rhombohedral HfZrWMo3 in R3m, No. 160, biaxial ε∥ = -3%, (0001) plane / optB86b-vdW / computed band gap: 0.0 eV
LiBTe2 in P3m1 / HSE06 / computed band gap: 0.0 eV
hexagonal BaSi2 in P6/mmm, No. 191, under 1 GPa / RPBE / computed band gap: 0.0 eV [measured: BaSi2 (orthorhombic) at ambient pressure: band gap = 1.3 eV (polycrystal, resistivity vs temperature)]
HfPtZr2Te8, 2D form / HSE03 / computed band gap: 0.0 eV
CdZnSSe in P3m1, +2.4% biaxial strain in the (0001) plane / r2SCAN / computed band gap: 1.6 eV [measured: Cd0.5Zn0.5S0.5Se0.5 (wurtzite, P63mc): band gap = 2.43 eV (film, 300 K, optical transmission)]
orthorhombic SnTiSi2O8 in Pmmm, No. 47, same cell size and shape as SnGeSi2O8 / PBE / computed band gap: 1.4 eV
orthorhombic YSc2InN4 in Pmm2, No. 25, biaxial ε∥ = -2%, (001) plane / PBEsol / computed band gap: 0.5 eV
AlB5P6 in Amm2 / LDA / computed band gap: 0.0 eV
CuAu-ordered Ga0.5Al0.5As in P-4m2, No. 115, biaxial ε∥ = -1.5%, (001) plane / HSE06@PBE / computed band gap: 1.6 eV
TaCrAlC in P-3m1, at 20 GPa / LDA / computed band gap: 0.0 eV
HfO2 in P42/nmc / HSE06@PBE / computed band gap: 6.4 eV [measured: HfO2 (phase not stated): band gap = 5.8 eV]
tetragonal Be12V in I4/mmm, No. 139, biaxial ε∥ = -1%, (001) plane / LDA / computed band gap: 0.0 eV [measured: unstrained Be12V (I4/mmm): band gap = 0 eV (a metal, no gap)]